{"formula": "CoMn₇O₈", "sg": "#216", "xc": "r²SCAN", "formation energy [eV/atom]": -1.8}
{"formula": "Ni₂Ir₃Ga₃ (104) surface", "sg": "#123", "case": "slab: large", "xc": "r²SCAN", "adsorption energy of H2O by r2SCAN [eV]": -0.47, "adsorption energy of NH3 by r2SCAN [eV]": -1.20, "adsorption energy of H2O less that of NH3 by r2SCAN [eV]": 0.73}
{"formula": "Ca2CuO3", "sg": "Immm", "xc": "HSE", "calculated band gap [eV]": 3.4, "lab value": "band gap 1.7 eV (electron spectroscopy)"}
{"formula": "Be₃WN₄", "sg": "#186", "xc": "r²SCAN", "volume [Å³/atom]": 9}
{"formula": "C54 TiSi2", "sg": "Fddd", "case": "(111) surface", "xc": "r²SCAN", "surface energy [J/m2]": 1.6}
{"formula": "Na4GeNb2TeO12", "sg": "C2/m", "xc": "r²SCAN", "formation energy [eV/atom]": -2.1}
{"formula": "Sc₂TeSe₂", "sg": "#44", "xc": "r2SCAN+rVV10", "calculated least direct gap [eV]": 0.89}
{"formula": "Sm(CN₂)Cl", "sg": "#11", "xc": "r²SCAN", "density [g/cm³]": 5.04, "energy above competing phases [meV/atom]": -24}
{"formula": "rutile TiO2", "sg": "P42/mnm", "case": "(301) surface", "xc": "r²SCAN", "surface energy [J/m2]": 1.1, "lab value": "TiO2 (rutile, P42/mnm): mean surface energy 2.2 J/m² (anhydrous surface)"}
{"formula": "Ca₂Cd₂As₂Se", "sg": "#166", "xc": "r2SCAN+rVV10", "volume [Å³/atom]": 24}
{"formula": "Pd₂S₃", "sg": "#59", "xc": "HSE", "calculated band gap [eV]": 1.1}
{"formula": "Ag₃VTe₄", "sg": "#215", "xc": "r2SCAN+rVV10", "formation energy [eV/atom]": -0.1}
{"formula": "Lu₇GeNb₇WO₃₂", "sg": "#3", "xc": "r²SCAN", "energy above competing phases [meV/atom]": 29}
{"formula": "BaSrCaH₄F₂", "sg": "#107", "xc": "HSE", "calculated band gap [eV]": 2.5}
{"formula": "Ti₃Ni₁₂Al", "sg": "#229", "xc": "r²SCAN", "volume [Å³/atom]": 11}
{"formula": "GdAl23GeSi5O48", "sg": "P1", "case": "(20-1) surface", "xc": "r²SCAN", "remark": "may be polar", "surface energy [J/m2]": 1.3}